DFT results

Ra2PrInSe5 in Cmc21 by r2SCAN+rVV10 -> cell volume per atom 32.2 A^3/atom
calcite-type InBO$_3$ by HSE06 hybrid DFT -> calculated E$_g$ (direct) 5.19 eV
LaCoGeN in P4/nmm by r2SCAN meta-GGA -> magnetization M 0.00 μ_B/atom
ferropseudobrookite (FeTi$_2$O$_5$) by HSE06 hybrid DFT -> highest Γ-point phonon frequency without LO–TO splitting (HSE06) 778 cm^-1, IR intensity of the strongest mode (HSE06) 2779 km/mol per formula unit, volume-normalized sum of all IR mode intensities calculated with HSE06 126.39 km/mol per Å³, HSE06 intensity of the strongest IR band as a share of the total IR intensity 24 %, wavenumber of the most intense infrared band calculated with HSE06 380 cm^-1
AlTaO4 in Pbcn by HSE06 hybrid DFT -> calculated E$_g$ (direct) 5.03 eV, calculated band gap with SOC 4.98 eV
orthorhombic Ru$_3$Al$_2$B$_2$ in Cmmm, orthorhombic by r2SCAN meta-GGA -> magnetization M 0.00 μ_B/atom
ScCrO3 in R3c by r2SCAN meta-GGA -> maximum local magnetic moment 2.34 μ_B, saturation magnetisation μ_0M_s 0.00 T, energy of the lowest non-ferromagnetic order relative to the ferromagnetic state -11 meV per magnetic atom [experimental value: ScCrO3 (Pnma): ordered moment = 2.7 μB (for Cr, at 1.5 K, by neutron diffraction, on a powder)]
cubic double perovskite Sr$_2$AlTaO$_6$ by r2SCAN0 -> cell volume per atom 11.6 A^3/atom